First-principles data

Compound; Space group; Case; lab value; Method; Remark; Result
ordered In₀.₅Ga₀.₁₂₅Al₀.₃₇₅N; Pm, monoclinic; neutral In-site vacancy (site 3 of 4), 32-atom supercell; -; r2SCAN meta-GGA; -; "net spin moment of the cell 3 μB; largest spin moment on one atom 0.634 μB"
ScAgSn (10-10) surface; P6₃mc, hexagonal; t_film = 3.9 Å; -; DFT (PBEsol); -; work function 4.30 eV
InZnVF₆ (11-20) surface; P312, trigonal; t_film = 10.7 Å; -; PBEsol+U; -; largest spin moment on one atom 1.868 μB
Mg₃PdAl₃Ge₂ (10-10) surface; P-62m, hexagonal; t_film = 11.7 Å; -; r2SCAN meta-GGA; -; work function 3.87 eV
PtNi4Cu4; I4/mmm; (110) surface, 10.7 Å film; -; DFT (PBEsol); -; surface energy 2.23 J/m2
ordered Cd₀.₂₅Hg₀.₇₅Te; R3m, rhombohedral; neutral Te-site vacancy (site 3 of 4), 32-atom supercell; -; r2SCAN meta-GGA; -; "mean outward shift of the defect site's first shell of neighbours -0.336 Å; largest shift of a host atom 2.676 Å"
ScIn₂N₃; Immm, orthorhombic; neutral Sc-site vacancy, 30-atom supercell; -; vdW-DF-C09; -; "calculated widest gap near the Fermi level 1.038 eV; calculated gap between filled and empty levels 0.000 eV"
Sc2AlSi2; P4/mbm; (100) surface, 16.4 Å film; -; r2SCAN meta-GGA; -; "mean distance to the nearest neighbour 2.549 Å; distance between the film's outermost nuclei 15.17 Å; shortest distance between two atoms 2.339 Å"
Ca₃InGa (001) surface; Cmcm, orthorhombic; t_film = 10.5 Å; -; vdW-DF-cx; doubtful: it includes the strain energy of another functional's geometry; surface energy 0.81 J/m2
Cd₂Sn₄Zn₂O₇N; Cm, monoclinic; middle dopant–dopant configuration; -; r²SCAN+rVV10; doubtful: the reference from which the result counts may be unsound; interaction energy of the pair (negative for attraction) -0.769 eV
Ag₂GeS₃; Cmc2₁, orthorhombic; substitutional Bi impurity at the Ge site, 1-in-6 replacement; Ag2GeS3 (Cmc21): optical gap 2.04 eV (extrapolated as for an indirect gap, at an unstated temperature, by diffuse reflectance, on a polycrystalline sample); HSE06 hybrid DFT; doubtful: a missing or small moment may come from starting with too little spin, or none; "calculated widest gap near the Fermi level 1.560 eV; calculated gap between filled and empty levels 0.000 eV"
CuMn₄GaSe₈; I-4m2, tetragonal; neutral Mn-site vacancy, 28-atom supercell; -; HSE06 hybrid DFT; -; "density of states within about 0.4 eV of the Fermi level 0.259 states/eV per atom; spin polarisation near the Fermi level 95.95 %; net spin moment of the cell 25 μB; largest spin moment on one atom 4.188 μB"
KIn2ClBr2; I4/mmm; (110) surface, 6.4 Å film; -; DFT (PBEsol); -; calculated smallest direct gap 2.586 eV
MoPAs (110) surface; C2/m, monoclinic; t_film = 11.8 Å; -; HSE06 hybrid DFT; -; work function 4.81 eV
CaLaBi₆; P4/mmm, tetragonal; neutral Bi-site vacancy (next to 8 Bi and 4 La), 32-atom supercell; -; r2SCAN meta-GGA; -; "mean outward shift of the defect site's first shell of neighbours -0.032 Å; largest shift of a host atom 0.150 Å"
W₂Mo₄RuIr; Pmmm, orthorhombic; -; -; r2SCAN meta-GGA; -; "density of states within about 0.4 eV of the Fermi level 1.006 states/eV per atom; shear modulus (Hill average) 124.4 GPa; Young's modulus (Hill average) 328.5 GPa; Poisson's ratio (Hill average) 0.320; longitudinal speed of sound in a polycrystal 5.770 km/s; transverse speed of sound in a polycrystal 2.967 km/s"
Mg₄In₄Sn (001) surface; I4/mmm, tetragonal; t_film = 8.8 Å; -; HSE06 hybrid DFT; doubtful: it includes the strain energy of another functional's geometry; surface energy 0.60 J/m2
Ti₃Sn; Pm-3m, cubic; substitutional As impurity at the Sn site, 1-in-8 replacement; -; r²SCAN+D3(BJ)-ATM; -; density of states within about 0.4 eV of the Fermi level 1.288 states/eV per atom
Ca₂MgPt₄Al₃; P-4m2, tetragonal; substitutional Pb impurity at the Mg site, 1-in-4 replacement; -; HISS; -; density of states within about 0.4 eV of the Fermi level 0.336 states/eV per atom
Y₅SnSe₄; I4/m, tetragonal; substitutional I impurity at the Se site, 1-in-12 replacement; -; DFT (PBEsol); -; density of states within about 0.4 eV of the Fermi level 0.427 states/eV per atom
TaW₃S₄Se₄; Cm, monoclinic; substitutional As impurity at the Se site (site 4 of 4), 1-in-8 replacement; -; r²SCAN+D3(BJ)-ATM+SOC; -; density of states within about 0.4 eV of the Fermi level 0.264 states/eV per atom
WIr2Pd; P-6m2; under +0.75% of biaxial strain in the (0001) plane; -; LAK; -; density of states within about 0.4 eV of the Fermi level 0.643 states/eV per atom
Mg₂Pd (101) surface; I4/mcm, tetragonal; t_film = 4.2 Å; -; MS-PBEl; doubtful: it includes the strain energy of another functional's geometry; surface energy 1.03 J/m2
Cs₂PbSn₂Te₄; C2/m, monoclinic; -; -; HSE06 hybrid DFT; -; "calculated widest gap near the Fermi level 1.103 eV; calculated gap between filled and empty levels 1.103 eV"